DFT (r2SCAN) gives PbPd2Ba2 (#127) a theoretical energy band gap of 0.0 eV.
DD-r2SCANH with spin-orbit coupling predicts that HgNa2O2 (#139) has a theoretical energy band gap of 4.1 eV.
DFT (r2SCAN) predicts that KI (Pm-3m) has a theoretical energy band gap of 4.0 eV. When KI (Fm-3m) is measured, the band gap is 6.3 eV.
hybrid DFT (HSE06) gives PdICl (#14) a theoretical energy band gap of 1.7 eV.
hybrid DFT (HSE06) predicts that SnAc2Se3 (#115) has a theoretical energy band gap of 0.3 eV.
DFT (r2SCAN) predicts that ZnAg2La2 (#127) has a theoretical energy band gap of 0.0 eV.
DFT-PBE predicts that Cu5LuS4 (#11) has a theoretical energy band gap of 1.1 eV.
HSEsol predicts that Er2BaSe4 (#62) (remark: 4f levels left out) has a theoretical energy band gap of 2.0 eV.
r2SCANh predicts that Bi2Mg2Ba (#164) has a theoretical energy band gap of 1.4 eV.
hybrid DFT (HSE06) gives Ta2Sr4O9 (#164) a theoretical energy band gap of 5.0 eV. In the lab, Ta2Sr4O9 (cubic) shows a band gap of 4.81 eV (powder).
hybrid DFT (HSE06) predicts that Li2BaMg2Si2 (R-3m) has a theoretical energy band gap of 0.0 eV.
hybrid DFT (HSE06) predicts that strontium yttrium oxide (SrY2O4) (#63) has a theoretical energy band gap of 4.7 eV. Experiment gives SrY2O4 (Pnma) a band gap of 6.1 eV (vacuum-ultraviolet reflectance).
hybrid DFT (HSE06) predicts that InNb(PO4)2 (C2/m) has a theoretical energy band gap of 2.7 eV.
hybrid DFT (HSE06) predicts that antimony telluroiodide (SbTeI) (#12) has a theoretical energy band gap of 1.2 eV. In the lab, SbTeI (phase not stated) shows an optical gap of 1.28 eV (in the basal plane, E perpendicular to c).
hybrid DFT (HSE06) predicts that Sr3AlN3 (P63/m) has a theoretical energy band gap of 1.4 eV.
hybrid DFT (HSE06) gives BaCaMo2O8 (C2/c) a theoretical energy band gap of 6.0 eV.
hybrid DFT (HSE06) predicts that yttrium oxychloride (YOCl) (#139) has a theoretical energy band gap of 6.2 eV.
HSEsol gives HgNaSb (#194) a theoretical energy band gap of 0.0 eV.
DFT (r2SCAN) gives HfMnO3 (#148) a theoretical energy band gap of 3.2 eV.
DFT (r2SCAN) gives Ag2Ta4O11 (R32) a theoretical energy band gap of 2.7 eV. In experiments on Ag2Ta4O11 (R-3c), the band gap is 3.9 eV (powder).
HSE06+D3 predicts that Tl2AgCuF6 (Fm-3m) has a theoretical energy band gap of 2.0 eV.
DFT (r2SCAN) gives K2RbOI (#123) a theoretical energy band gap of 1.3 eV.
DFT (r2SCAN) gives Ac3YLu4O12 (#6) a theoretical energy band gap of 4.8 eV.
r2SCAN+U+rVV10 gives rhombohedral BiFeO3 (R3c) a theoretical energy band gap of 2.5 eV.